- Ga₂Al₂Te₃Se₃ in #8: rVV10 (remark: without LO-TO splitting) highest optical phonon frequency at Γ 285 cm⁻¹
- Ag₃Al in #187: PET-OMAD-S (machine-learned potential) (remark: without LO-TO splitting) highest optical phonon frequency at Γ 270 cm⁻¹
- K4SiGeP4 in I222: DFT-PBEsol (remark: without LO-TO splitting) highest optical phonon frequency at Γ 445 cm⁻¹
- Ca4TeSeF4 in Cmmm, +3% biaxial strain in the (001) plane, other dimensions held: DFT-PBEsol (remark: without LO-TO splitting) highest optical phonon frequency at Γ 353 cm⁻¹
- MoS₃ in #173: PET-MAD-S 1.6 (machine-learned potential) (remark: without LO-TO splitting) highest optical phonon frequency at Γ 461 cm⁻¹
- GaAlN₂ in #123, uniaxial strain ε = -3% along [100]: DFT (r2SCAN) (remark: without LO-TO splitting) highest optical phonon frequency at Γ 658 cm⁻¹
- ZnI₂ in #164, in the ZnAt₂ lattice: DFT (LDA) (remark: without LO-TO splitting) highest optical phonon frequency at Γ 155 cm⁻¹
- BaCdPb in P63/mmc: DFT (r2SCAN) (remark: without LO-TO splitting) highest optical phonon frequency at Γ 129 cm⁻¹
- Au₂AgIn in #123: hybrid DFT (HSE06) (remark: without LO-TO splitting) highest optical phonon frequency at Γ 140 cm⁻¹
- MgTiRhIn in #216: DFT (r2SCAN) (remark: without LO-TO splitting) highest optical phonon frequency at Γ 313 cm⁻¹
- ZrTeSe2S2 in P-1: r2SCAN+D3(BJ) (remark: without LO-TO splitting) highest optical phonon frequency at Γ 299 cm⁻¹
- AgAlTe₂ in #31: DFT-PBEsol (remark: without LO-TO splitting) highest optical phonon frequency at Γ 349 cm⁻¹
- GaAl₂Sb₃ in #156, under 4 GPa pressure: DFT (r2SCAN) (remark: without LO-TO splitting) highest optical phonon frequency at Γ 353 cm⁻¹
- BiSbSeTe₂ in #10, uniaxial strain ε = +1.5% along [010]: r2SCAN+D3(BJ) (remark: without LO-TO splitting) highest optical phonon frequency at Γ 170 cm⁻¹
- AuAg2 in C2/m: EAM (force field) (remark: without LO-TO splitting) highest optical phonon frequency at Γ 168 cm⁻¹
- CaLaNiCu in #38: hybrid DFT (HSE06) (remark: without LO-TO splitting) highest optical phonon frequency at Γ 179 cm⁻¹
- TiGaAl in #187: DFT-PBEsol (remark: without LO-TO splitting) highest optical phonon frequency at Γ 355 cm⁻¹
- Al₆P₂As₃Sb in #25: PET-OMAD-S+D3(BJ) (machine-learned potential) (remark: without LO-TO splitting) highest optical phonon frequency at Γ 440 cm⁻¹
- Zn₄SSe₂Te in #25: DFT (LDA) (remark: without LO-TO splitting) highest optical phonon frequency at Γ 298 cm⁻¹
- Y2Co2RhSn in C2/m, on the lattice of Y2Co2RhGe: DFT (r2SCAN) (remark: without LO-TO splitting) highest optical phonon frequency at Γ 355 cm⁻¹
- BaCuSi₂P₃ in #11: DFT-PBEsol (remark: without LO-TO splitting) highest optical phonon frequency at Γ 511 cm⁻¹
- Sn₅Ge₂Si₃ in #160: PET-OMAD-S (machine-learned potential) (remark: without LO-TO splitting) highest optical phonon frequency at Γ 375 cm⁻¹
- Mg6SnO8 in Fm-3m: DFT (r2SCAN) (remark: without LO-TO splitting) highest optical phonon frequency at Γ 637 cm⁻¹
- Au₂ZnSnS₃Se in #1: DFT-PBEsol (remark: without LO-TO splitting) highest optical phonon frequency at Γ 335 cm⁻¹
- Mg₂HgSeTe₂ in #8, in the Cd₂HgSeTe₂ lattice: hybrid DFT (HSE06) (remark: without LO-TO splitting) highest optical phonon frequency at Γ 259 cm⁻¹
- WO₂ in #225, under 10 GPa pressure: DFT-PBEsol (remark: without LO-TO splitting) highest optical phonon frequency at Γ 582 cm⁻¹
- scheelite SrWO₄: DFT-PBEsol (remark: without LO-TO splitting) highest optical phonon frequency at Γ 915 cm⁻¹ [measured: highest zone-centre phonon 921 cm⁻¹ (room-temperature Raman scattering)]
- Sr₃ZnMg₃Si₂ in #189: DFT-PBEsol (remark: without LO-TO splitting) highest optical phonon frequency at Γ 227 cm⁻¹
- Ta₄CoSi in #97, under uniaxial strain of +1.6% in the [110] direction, other dimensions fixed: PET-OMat-S (machine-learned potential) (remark: without LO-TO splitting) highest optical phonon frequency at Γ 400 cm⁻¹
- NbVPt₂ in #123: DFT (r2SCAN) (remark: without LO-TO splitting) highest optical phonon frequency at Γ 244 cm⁻¹
- FeNi₃ in #139: SevenNet-l3i5 (machine-learned potential) (remark: without LO-TO splitting) highest optical phonon frequency at Γ 273 cm⁻¹
- KYRuH₆ in #216: DFT (r2SCAN) (remark: without LO-TO splitting) highest optical phonon frequency at Γ 1824 cm⁻¹